{"compound": "monoclinic MgZn3O4", "space_group": "No. 8", "system": "+1% uniaxial strain along [001]", "method": "PW91", "volume [Å³/atom]": 12.4}
{"compound": "diamond cubic Si", "space_group": "Fd-3m", "method": "GGA-PBE", "volume [Å³/atom]": 20.5, "lab value": "volume 20.02 Å³/atom (diffraction)"}
{"compound": "SrLa2P2Cl2", "space_group": "Cc", "method": "PET-MAD-S 1.6 (machine-learned potential)", "volume [Å³/atom]": 26.8}
{"compound": "tetragonal Sr2HfRuO6", "space_group": "No. 127", "system": "-2% biaxial strain in the (001) plane", "method": "r²SCAN", "volume [Å³/atom]": 12.4}
{"compound": "cubic CuAlCr4S8", "space_group": "No. 216", "system": "at 8 GPa", "method": "GGA-PBE", "volume [Å³/atom]": 16.4}
{"compound": "hexagonal copper scandium oxide", "space_group": "No. 187", "method": "GGA-PBEsol", "volume [Å³/atom]": 12.0, "lab value": "CuScO2 (P63/mmc): volume 12.78 Å³/atom (200 K, diffraction)"}
{"compound": "hexagonal RhCo2", "space_group": "No. 187", "method": "MACE-MPA-0 (machine-learned potential)", "volume [Å³/atom]": 12.3}
{"compound": "orthorhombic Ru2MnPt3Ni2", "space_group": "No. 65", "method": "PET-OMat-S (machine-learned potential)", "volume [Å³/atom]": 13.6}